First-principles data

At the DFT-r2SCAN level, a neutral N vacancy (next to 4 Ta and 2 W) in Ta2W2CN3 (space group #35) (32-atom cell) shows a D(E) averaged from about 0.4 eV below to about 0.4 eV above EF of 0.269 states/eV per atom. At the DFT-PBE level, a neutral Ge vacancy (next to 3 Ge and 1 Si) in Ge3Si11 (space group #160) (42-atom cell) shows a total spin moment ms of the cell of 0.002 μ_B and a maximum atom-resolved spin moment of 0.001 μ_B. At the DFT-r2SCAN level, a Ga dopant on a Sn site (site 1 of 2) in Ag2CuSn (space group #25) (25% Ga) shows a D(E) averaged from about 0.4 eV below to about 0.4 eV above EF of 0.258 states/eV per atom. According to DFT-PBEsol, the (10-10) surface of C14 SrMg2 (space group P63/mmc) (5.6 Å film) has a workfunction of 2.77 eV. According to rVV10, the (100) facet of FeB-type HfSi (space group #62) (13.7 Å film) has a D(E) averaged from about 0.2 eV below to about 0.2 eV above EF of 0.556 states/eV per atom. According to WC, a (001) film of Fe (about 7 Å thick, with Ti for the outermost Fe) (remark: doubtful) has a workfunction of 4.02 eV. At the PET-OMAD-S+D3(BJ) (machine-learned potential) level, In6Ga6TeS2Se9 (space group #157) shows a B0 of 35 GPa. According to DFT-PBE, PbGe2Si3C6 (space group #157) has an E_form of 0.33 eV/atom. According to DFT-PBEsol, LaPO4 (space group #141) has a cell volume per atom of 13.6 Å3/atom. As measured, LaPO4 (P21/c) has a volume of 12.79 Å³/atom (diffraction). According to HSE06@PBE, ZrS2 (space group #14) has a computed band gap Eg of 1.55 eV. As measured, ZrS2 (phase not stated) has a band gap of 1.7 eV (bulk). According to RPBE, the (010) facet of CoNiGe2 (space group #31) (10.7 Å film) (remark: doubtful: it includes the strain energy of another functional's geometry) has a surface energy of 1.84 J/m2. According to DFT-PBEsol, the (110) facet of TiWNi2 (space group #123) (3.7 Å film) has a surface energy of 2.43 J/m2. At the PET-MAD-S 1.6 (machine-learned potential) level, IrRh2Sn (space group #139) (remark: without LO-TO splitting) shows an ω_max(Γ) of 222 1/cm. According to rev-vdW-DF2, a sheet of tungstenite (WS2) (space group #194) (1 layer) has an average nearest-neighbour interatomic distance of 2.416 Å, an out-of-plane distance between the outermost atoms of 3.155 Å and a lattice parameter a of 3.170 Å. At the DFT-PBE level, the (100) surface of TaNbO5 (space group Pmn21) (5.8 Å film) shows an ionization potential of 5.98 eV. At the DFT-PBE level, M'-type YTaO4 shows a computed widest DOS gap near the Fermi level EF of 4.045 eV and a computed energy gap between occupied and unoccupied states of 4.045 eV. In experiments on it, the optical gap is 5.1 eV (at an unstated temperature, from absorption and luminescence, on a powder). At the DFT-HSE06 level, the (100) facet of Ga2AlAs2Sb (space group #119) (8.4 Å film) shows an ionization potential of 5.21 eV. At the SevenNet-l3i5 (machine-learned potential) level, a Cu dopant on a Pd site in PdTe2 (space group #205) (1 in 8) shows a substitution energy E_sub of 0.89 eV. At the DFT-PBEsol level, Ca3NAs (space group #62) shows a computed band gap Eg of 0.80 eV. According to DFT (LDA), the (10-10) facet of Mg2PtSi (space group #194) (3.7 Å film) has a workfunction of 3.51 eV. At the DFT-PBEsol level, a Pb dopant on a Ti site in HfTiN (space group #65) (1 in 8) shows a substitution energy E_sub of 4.63 eV. According to SevenNet-0 (machine-learned potential), Ti3CN2 (space group #164) (remark: without LO-TO splitting) has an ω_max(Γ) of 628 1/cm. According to DFT-PBE, P substituting for S (site 2 of 5) in MgCd2Zn2S5 (space group R3m) (1 in 20) has a substitution energy E_sub of 3.10 eV. At the HSE06@PBE level, the (11-20) facet of MgZnSe2 (space group #156) (6.1 Å film) shows a computed band gap Eg of 3.46 eV. At the RPBE+D3 level, monoclinic As2Se3 (space group #14) shows a computed band gap Eg of 1.34 eV. Measurements on it find a band gap of 2.1 eV (crystalline). At the DFT-r2SCAN level, the (11-20) facet of Cu5Zn2 (space group #166) (6.6 Å film) shows a D(E) averaged from about 0.2 eV below to about 0.2 eV above EF of 0.371 states/eV per atom. At the DFT-PBE level, the (100) facet of TiTaO4 (space group #119) (7.9 Å film) shows a D(E) averaged from about 0.2 eV below to about 0.2 eV above EF of 0.423 states/eV per atom, a spin polarization ratio near the Fermi energy of 39.98 % and a maximum atom-resolved spin moment of 0.512 μ_B. At the SevenNet-0 (machine-learned potential) level, the (11-20) facet of BePdF6 (space group #148) (4.8 Å film) shows a surface energy of 0.14 J/m2. At the DFT-r2SCAN level, the (100) facet of YCuAs2 (space group #129) (7.7 Å film) shows a workfunction of 4.02 eV. At the DFT-PBEsol level, the (100) facet of AgCuPdSn (space group #31) (6.8 Å film) shows a D(E) averaged from about 0.2 eV below to about 0.2 eV above EF of 0.519 states/eV per atom. According to DFT-PBEsol, the (001) surface of Li4NH (space group I41/a) (4.9 Å film) has a surface energy of 0.85 J/m2. At the DFT (LDA) level, the (11-20) facet of GeSiCSn (space group #156) (3.7 Å film) (remark: doubtful: it includes the strain energy of another functional's geometry) shows a surface energy of 0.86 J/m2.